First-principles data

Compound	Symmetry	Case	Theory	Remark	Result	experimental value
TiVCr₂C₂	P4mm	-	PBEsol	-	density of states within about 0.2 eV of the Fermi level 0.454 states/eV per atom	-
ordered GaTe₀.₅Se₀.₅	P6̄m2	under an applied pressure of 2 GPa	PBE+D3(BJ)	without LO-TO splitting	highest zone-center phonon 303 cm⁻¹	-
ordered Al₀.₅Ga₀.₅N	P3m1	-2% biaxial strain parallel to (112̄0)	r²SCAN	-	volume 10.6 Å³ per atom	-
wolframite nickel(II) tungstate	-	+1.5% axial strain in the [001] direction	PBEsol+U	-	magnetic moment 0.33 μB per atom	-
half-Heusler IrMnSb	F-43m	-2.4% uniaxial strain along [001]	PBEsol	-	density 11.24 g/cm³; mean distance to the nearest neighbour 2.607 Å; shortest distance from Sb to its first shell of neighbours 2.607 Å; longest distance from Sb to its first shell of neighbours 2.607 Å; mean transverse strain 0.941 %	-
CsCl-type AuCd	-	-	PBEsol	-	volume 18.3 Å³ per atom	volume = 18.30 Å³/atom (diffraction)
AuSbAsI	R3m	-	PET-MAD-S 1.6 (machine-learned potential)	-	volume 28.6 Å³ per atom	-
Fe₂GaAs	P2₁	-	LDA	-	volume 11.8 Å³ per atom	-
NbMoN₂	P6₃/mmc	-	PET-OMAD-S (machine-learned potential)	without LO-TO splitting	highest zone-center phonon 580 cm⁻¹	-
cassiterite (stannic oxide)	-	-	HSE06@PBE	-	theoretical smallest direct gap 2.376 eV	band gap = 3.5 eV (rutile)
NbSiC₂	P3m1	-1.2% axial strain in the [0001] direction	PBEsol	-	volume 12.0 Å³ per atom	-
InScO₃	R3c	-	PBE	-	hole mass (harmonic mean over directions) 1.806 m_e; shear modulus (Hill average) 68.12 GPa; Young's modulus (Hill average) 179.2 GPa; elastic constant C11 274.7 GPa; elastic constant C12 138.2 GPa	-
ZrTa₂W₂Cr	C2/m	-	PET-OMat-S (machine-learned potential)	without LO-TO splitting	highest zone-center phonon 365 cm⁻¹	-
LuCoGe	Pnma	-	PBE	-	formation energy -0.69 eV per atom	-
cubic Rb₃Bi	Fm3̄m	+0.75% axial strain in the [111] direction	PBE	-	energy relative to the unstrained cell 0.165 meV/atom; uniaxial stress, positive in tension 0.148 GPa	-
beta-Si3N4	P63/m	started as P63/m	PBEsol	-	density 3.177 g/cm³; mean distance to the nearest neighbour 1.737 Å; lattice constant a 7.627 Å; lattice constant c 2.911 Å; shortest distance from Si to another atom 1.734 Å	density = 3.1 g/cm³ (β, ceramic, hot-pressed), a = 7.606 Å (β)